intermetallic In₂Sn [I4/mmm] was studied in r2SCAN, where its calculated band gap E_g equals 0.0 eV.
Experimentally, TaO2F (Pm-3m) has an optical gap of 4.1 eV (powder, diffuse reflectance). Within HSE06, TaO₂F [Cc] is found to have a calculated band gap E_g of 4.7 eV.
Within r²SCAN+rVV10, potassium lithium beryllium fluoride (KLiBe₂F₆) [P1̄] is found to have a calculated band gap E_g of 7.0 eV.
Within HSE06, LiF2 [C2/m] is found to have a calculated band gap E_g of 4.9 eV.
Within HSE06, CuZn2AlS4 [I-42m] is found to have a calculated band gap E_g of 3.0 eV.
Within HSE06, HoBi₂O₄I [P4/mmm] (remark: 4f levels left out) is found to have a calculated band gap E_g of 2.2 eV.
In the lab, Ba2Mn2Sb2O (P63/mmc) shows a band gap of 0.59 eV (single crystal, transport gap). Within HSE06, Ba2Mn2Sb2O [P63/mmc] is found to have a calculated band gap E_g of 1.3 eV.
Within HSE06, CsAc₂CuSeS₃ [R3m] is found to have a calculated band gap E_g of 2.5 eV.